| crystal | symmetry | system | theory | remark | result | measured |
|---|---|---|---|---|---|---|
| Nb5CuAl4 | P4/mmm | - | DFT (LDA) | - | density of states within about 0.2 eV of the Fermi energy 0.605 states/eV per atom | - |
| CV2 | P-3m1 | -2.4% uniaxial strain along [0001] | HISS | - | volume 10.2 Å3/atom | unstrained CV2 (Pbcn): volume = 10.99 Å³/atom (diffraction) |
| CuMnO2 | P-1, No. 2 | -2% uniaxial strain along [100] | SevenNet-0 (machine-learned potential) | - | strain energy 2.094 meV atom⁻¹; σ_uniaxial (tensile > 0) -2.884 GPa | - |
| HfZr2NiSi4 | Pm, No. 6 | - | DFT (PBEsol) | - | density of states within about 0.2 eV of the Fermi energy 0.508 states/eV per atom | - |
| In5Br4I | C2/m, No. 12 | +2.4% shear strain between [001] and [010] | hybrid DFT (HSE06) | - | calculated minimum direct energy gap 1.780 eV | - |
| InGa6P3As4 | R3m, No. 160 | - | PET-OMAD-S+D3(BJ) (machine-learned potential) | - | modulus of rigidity (Hill average) 37.45 GPa; modulus of elasticity (Hill average) 96.12 GPa; elastic constant C11 132.1 GPa; elastic constant C12 49.26 GPa; elastic constant C13 39.76 GPa; elastic constant C33 143.1 GPa | - |
| Cs3NaS2 | P-4m2 | - | PET-OMat-S (machine-learned potential) | - | lowest ω_opt(Γ) (< 0 if imaginary) -56.05 cm^-1 | - |
| La2PtGa10 | I4/mmm, No. 139 | - | DFT (PBEsol) | - | density of states within about 0.4 eV of the Fermi energy 0.272 states/eV per atom | - |
| HfCr3C2N2 | C2/m, No. 12 | - | hybrid DFT (HSE06) | - | volume 9.1 Å3/atom | - |
| BaSnBi2 | Cmcm, No. 63 | +3% biaxial strain in the (100) plane, other dimensions held | MACE-MPA-0 (machine-learned potential) | - | strain energy 13.43 meV atom⁻¹; direction-averaged in-plane stress σip (positive for tension) 1.861 GPa | - |
| Hf3SnSe7Te | P3m1, No. 156 | +2.4% biaxial strain in the (0001) plane | SG4 | doubtful: the average over energy may be far from the value at the Fermi level itself, and can even change the other way | density of states within about 0.4 eV of the Fermi energy 0.155 states/eV per atom | - |
| K2MgZrSe3S | C2/m, No. 12 | C2/m order with 50% unlike pairs | DFT (r2SCAN) | doubtful | CBM effective mass 0.54 m₀ | - |